First-principles data

## rhombohedral BaPdNiGa (11-20) surface (R3m, No. 160), 8.6 Å thick layer
DFT-HSE06 results
remark: doubtful: it includes the strain energy of another functional's geometry
γ_surf: 0.85 J/m²

## BaZnGa (Pnma)
vdW-DF-cx results
remark: doubtful: it includes the strain energy of another functional's geometry
formation energy per atom: -0.39 eV per atom

## hexagonal Ti5Ge3 (P63/mcm, No. 193), Au substituting for Ge (Au_Ge), site fraction 1/12
r²SCAN+SOC results
mean density of states in a window of roughly ±0.4 eV centred on EF: 0.710 states/eV per atom

## orthorhombic Mn2Fe2CoPd2Ni (Fmmm, No. 69)
DFT-HSE06 results
theoretical band gap Eg: 0.00 eV

## orthorhombic Pd2B (110) surface (Pnnm, No. 58), 13.8 Å thick layer
r²SCAN+SOC results
mean density of states in a window of roughly ±0.2 eV centred on EF: 0.280 states/eV per atom

## monoclinic KRbSn2S2O (C2/m, No. 12)
DFT-PBEsol results
remark: doubtful: the cell and its end members may not have kept one structure
alloy formation enthalpy from the R-3m parent compounds KRbSn2O3 and KRbSn2S3: -4.593 meV atom⁻¹

## cubic Cs2TlRhCl6 (Fm-3m, No. 225), Se substituting for Cl (Se_Cl), site fraction 1/24
DFT-HSE06 results
remark: doubtful
theoretical maximum bandgap in the neighbourhood of the Fermi energy: 1.380 eV
theoretical E_gap (HOMO-LUMO): 1.380 eV

## monoclinic Ni2ZnSn3Pb (Cm, No. 8)
r²SCAN+rVV10 results
volume per atom: 19.8 Å³ per atom

## HfNb2Sn (P21/m), (100) surface, 8.5 Å film
DFT-PBEsol results
γ_surf: 2.19 J/m²

## rhombohedral Hf2CSb (R-3m, No. 166)
rev-vdW-DF2 results
mean density of states in a window of roughly ±0.2 eV centred on EF: 0.503 states/eV per atom
average electron speed at the Fermi level: 5.173 10⁵ m/s

## UNi4Zn (F-43m), Al substituting for Ni, 1 in 16
DFT-r2SCAN results
lattice parameter a: 6.826 Å
average distance from the impurity site to the 6 nearest atoms: 2.383 Å
ΔV_atom/V_atom: 1.521 %

## monoclinic Mg3CoF8 (C2/m, No. 12)
DFT-HSE06 results
net magnetization: 0.25 Bohr magnetons per atom

## orthorhombic Cu2SiS3 (100) surface (Imm2, No. 44), 10.9 Å thick layer
DFT-r2SCAN results
theoretical minimum vertical band gap: 0.741 eV
experiment: bulk Cu2SiS3 (Cc): band gap = 2.56 eV (powder)

## Li4SeO5 (C2/c), Nb substituting for Se, 1 in 4
DD-RSH-CAM results
cell spin magnetic moment: 1 μB

## tetragonal Sr2La4Sn3O2 (101) surface (I4/mmm, No. 139), 14.5 Å thick layer
DFT-r2SCAN results
theoretical band gap Eg: 0.00 eV

## monoclinic titanium disulphide (C2/m, No. 12), atomically thin sheet, thickness of 3 layers
DFT-r2SCAN results
electron affinity: 5.89 eV